Computed values

wurtzite InSb, (10-10) face by r²SCAN+rVV10 → surface energy γ 0.5 J m⁻²
zeta′-Ag₂Ga, H at an interstitial site by r2SCAN → binding energy of a single interstitial H atom -1.05 eV, effective volume of one added hydrogen atom 7.3 Å^3, net spin moment change of the simulation cell after inserting one hydrogen atom 0.00 μ_B
orthorhombic Gd₂ZrO₅ (space group Pnma) by r2SCAN → bulk modulus 125 GPa
orthorhombic Ca₃Pd₆Sb₅ (space group Pmmn) by r2SCAN → E_f -0.8 eV/atom
In4Se3 (space group Pnnm) by r²SCAN+rVV10 → mean atomic volume 28 A^3/atom
tetragonal KCdAs (space group P4/nmm) by an optimally tuned hybrid with spin-orbit coupling → calculated bandgap 0.8 eV
monoclinic Cu₂Ga₂SeS₃ (space group C2) by r²SCAN, averaged at 300 K, over all directions → ⟨mh*⟩ 0.75 m0
tetragonal ScB₄ (space group P4/mbm), (001) face by LDA → surface energy γ 2.2 J m⁻²
orthorhombic CaTiO3 (space group Pnma), interstitial H by derived from the study of a defect (r²SCAN, against HSE06's band edges), and from the study of self-trapping (r²SCAN, with the carrier's self-interaction removed) → energy change on substituting a proton for a hole -1.28 eV
Rb2LiPO4 (space group Cmc21), gap: HSE06, wavelength: 589, thickness: 500 by r²SCAN+rVV10 with independent particles and HSE06's gap → spread in the absorption edge across light polarizations 0.13 eV, α at λ = 589 nm 0.00 per μm, theoretical maximum solar cell efficiency for a film 500 nm thick 0.0 %, high-frequency dielectric constant ε∞ in the independent-particle approximation 2.50, Abbe no. 77.2
ScOBr (space group Pmmn) by HSE06 → calculated min. direct gap 4.89 eV
rhombohedral HfTaC₂ (space group R-3m), (10-14) face by r2SCAN → r2SCAN-calculated adsorption energy E_ads for CO -0.802 eV
tetragonal LaZn₃Si (space group I4mm) by r2SCAN → bulk modulus 85 GPa
trigonal Ag₂GaAlO₄ (space group P-3m1), neutral vacancy on the O sublattice by HSE06 → net moment change per monovacancy (ΔM_vac) 0.00 μ_B
rhombohedral ZnInAsSe (space group R3m) by a search for surface states (r²SCAN) (remark: may differ on a face or cut of like energy) → calculated extent of unoccupied surface states into the band gap 0.00 eV, calculated in-gap extent of occupied surface states above the bulk VBM 0.00 eV, calculated energy range of the band gap covered by surface states 0.00 eV
K3Tl3SnO8 (space group R-3m) by the study of doping limits (r²SCAN, against HSE06's band edges) → n-type doping limit below the conduction band minimum 0.30 eV, EF − EV at the p-type doping limit 1.41 eV
monoclinic CuNb₃O₈ (space group P2₁/c) by HSE06 → calculated min. direct gap 1.84 eV, calculated energy gap including spin-orbit interaction 1.73 eV [experimental value: smallest direct gap = 1.45 eV (powder, optical absorption edge), band gap = 1.3 eV (300 K)]
Ti₂CF₂ MXene by r2SCAN → density 4.21 g/cc, E_coh per atom 6.16 eV/atom, D(EF) 0.394 per eV per atom
orthorhombic BaMn₂O₃ (space group Immm), (010) face by RPBE → hydrogen adsorption energy calculated with the RPBE functional 0.33 eV, RPBE Ead(CH₃) 0.85 eV, RPBE adsorption energy difference ΔE_H − ΔE_CH₃ -0.52 eV
monoclinic Hf₂Bi (space group C2/m), (001) face by BEEF-vdW, on RPBE's structures → ΔE_ads of H* (DFT, BEEF-vdW) -0.75 eV, ΔE_ads of Cl* (DFT, BEEF-vdW) -1.93 eV, E_ads(H) − E_ads(Cl) (BEEF-vdW) 1.18 eV
tetragonal BaLa₂CoO₅ (space group P4/mbm) by r2SCAN → E_f -2.9 eV/atom
Ga4Al2O9 (space group P-3c1) by r²SCAN+rVV10 → net spin moment 0.0 μB per atom
orthorhombic Tb₂SnS₅ (space group Pbam) by HSE06 (remark: 4f levels left out) → calculated min. direct gap 0.99 eV, calculated energy gap including spin-orbit interaction 0.93 eV
TlCuSe2 (space group I-42d) by r²SCAN+rVV10 → E_f -0.3 eV/atom [experimental value: formation enthalpy = -97.91 kJ/mol (298 K, EMF)]